Calculated properties

Crystal	Space group	System	experiment	Functional	Remark	Result
Ba2ZrNbO6	P4/mmm	-	-	DFT (LDA)	-	density of states within about 0.2 eV of the Fermi level 0.256 states/eV per atom
Li4Tl3GaSe8	R3m	-	-	PET-OMAD-S (machine-learned potential)	-	lowest optical phonon at the zone centre (negative if imaginary) 29.75 cm⁻¹
Ba2CaTeO6	I4/m	-	Ba2CaTeO6 (perovskite-type, Fm-3m): density 6.04 g/cm³ (X-ray density)	DFT-PBE	-	density 5.843 g/cm³; lattice constant a 5.996 Å
MgCd2ZnS4	I-4	-	-	GLLB-SC	-	hole mass (harmonic mean over directions) 0.509 m_e
ZrMoTe4	P-6m2	-	-	rev-vdW-DF2	-	volume 28 Å³/atom
Re2TeMoO12	P4mm	-	-	DFT (r2SCAN)	doubtful	density of states within about 0.4 eV of the Fermi level 0.126 states/eV per atom
TiHfCN	I-4m2	-	-	DFT (r2SCAN)	-	formation energy -1.6 eV/atom
SiSeBr2	C2/m	on the lattice of SiTeBr2	-	DFT (LDA)	-	density of states within about 0.2 eV of the Fermi level 0.284 states/eV per atom
Pb3Ti2SnO9	Pm	-	-	MACE-MPA-0 (machine-learned potential)	without LO-TO splitting	highest zone-center phonon frequency 814 cm-1
orthorhombic NiSi	Pnma	pressurized to 1.5 GPa	NiSi (Pnma) at ambient pressure: volume 12.10 Å³/atom (diffraction)	DFT-PBEsol	-	volume 12 Å³/atom
Fe2CoMn	R3m	-	-	LAK	-	density of states within about 0.2 eV of the Fermi level 0.643 states/eV per atom; mean Fermi velocity 3.800 10⁵ m/s; spin polarisation near the Fermi level -47.02 %; largest spin moment on one atom 3.013 μB
SnSiO4	I41md	-	-	SevenNet-l3i5 (machine-learned potential)	-	formation energy -2.0 eV/atom